Simulation summary

Q: What does evGW0@r²SCAN give for tetragonal ZnCd2Se2Te (I-4m2, tetragonal)?
A: The calculated smallest direct gap is 1.765 eV.

Q: What does HSE give for AgZnGaS3 (Cm) (+2% biaxial strain in the (001) plane, other dimensions held)?
A: The calculated smallest direct gap is 1.829 eV.

Task: estimate the HSE result for LuCuSSe (C2/m).
Answer: calculated smallest direct gap 2.399 eV

Task: estimate the HSE result for tetragonal calcium titanate (CaTiO3) (P4/mbm, tetragonal).
Answer: calculated smallest direct gap 3.696 eV and median energy of the optical transitions 8.433 eV
Measurements on CaTiO3 (orthorhombic perovskite, Pnma) find a smallest direct gap of 3.5 eV (Gamma-Gamma, approximate).

Q: What does MN15 give for orthorhombic scandium indium gallium nitride (Sc3InGaN5) (Imm2, orthorhombic)?
A: The calculated smallest direct gap is 3.840 eV.

Task: estimate the evGW@r²SCAN result for PN2Cl5 (P1) (at 1.5 GPa).
Answer: calculated smallest direct gap 7.364 eV

Q: What does HSE give for In4B3P7 (Imm2) (at 3 GPa)?
A: The calculated smallest direct gap is 1.109 eV.

Q: What does HSE12s give for Hf3SSe3Te2 (Cm) (+1.6% biaxial strain in the (100) plane)?
A: The calculated smallest direct gap is 0.881 eV.

Task: estimate the r²SCAN+D3(BJ) result for tetragonal barium aluminum oxide (Ba3Al2O6) (I4/mmm, tetragonal).
Answer: calculated smallest direct gap 1.946 eV

Q: What does r²SCAN50 give for SrAu2S2 (P-3m1)?
A: The calculated smallest direct gap is 2.431 eV.

Q: What does HSE06+D3(BJ) give for monoclinic ruthenium tetroxide (RuO4) (C2/c, monoclinic) (-2% biaxial strain in the (100) plane)?
A: The calculated smallest direct gap is 3.520 eV.

Q: What does BLYP give for cubic cesium rubidium vanadium nitride (CsRbV2N4) (F-43m, cubic)?
A: The calculated smallest direct gap is 0.537 eV.

Q: What does r²SCAN+D3(BJ) give for monoclinic C6HBr2N3O6 (C2, monoclinic) (at 1.5 GPa)?
A: The calculated smallest direct gap is 2.606 eV.

Q: What does GLLB-SC give for In2Al4As3P3 (P3m1)?
A: The calculated smallest direct gap is 1.990 eV.

Q: What does mBJ give for 2H-CuGaO2 (P63/mmc) (-1% uniaxial strain along [0001])?
A: The calculated smallest direct gap is 2.627 eV.
In experiments on unstrained CuGaO2 (Pna21), the band gap is 1.47 eV (powder, diffuse reflectance absorption edge).

Q: What does r²SCAN give for Cd4HfSiO8 (P2/m)?
A: The calculated smallest direct gap is 1.822 eV.